Simulation summary

Crystal & Symmetry & System & Method & Remark & Volume [Å³ per atom] & observed \\
\hline
monoclinic Be₂Mg₅ZnS₈ & C2, #5 & - & r2SCAN & - & 20 & - \\
monoclinic Ti₂SnPtS₈ & P2/m, #10 & - & GFN1-xTB (tight binding) & doubtful: it relaxed to a cell whose proportions differ from the given one's by over 8% & 17 & - \\
tetragonal BaAg₂SiSe₄ & I-42m, #121 & - & mBEEF & - & 27 & - \\
monoclinic Nb₄Mo₈IrRh₃ & Cm, #8 & biaxially strained by -3% in the (001) plane & r2SCAN & - & 15 & - \\
MgLaIrGe2 & I-4m2 & +3.6% uniaxial strain along [001] & r2SCAN & - & 20 & - \\
monoclinic Ti₂Ta₂Nb₂C₃ & C2/m, #12 & biaxially strained by +0.75% in the (001) plane & rev-vdW-DF2 & - & 14 & - \\
cubic perovskite lead hafnate & - & - & PET-OMAD-S (machine-learned potential) & - & 14 & PbHfO3 (Pbam): volume = 14.12 Å³/atom (diffraction) \\
tetragonal Nb₂Rh₂In & I4/mmm, #139 & - & PBEsol & - & 17 & - \\
Ca3LaSe4 & Cmmm & -0.75% uniaxial strain along [010] & PBEsol & - & 26 & - \\
hexagonal TaCoIr & P6₃/mmc, #194 & - & r²SCAN+rVV10 & - & 14 & - \\
Ag2Se3 & Fdd2 & - & PBEsol & - & 24 & - \\
rhombohedral Li₇NbO₆ & R3, #146 & biaxially strained by +1% in the (11-20) plane & LDA & - & 9 & - \\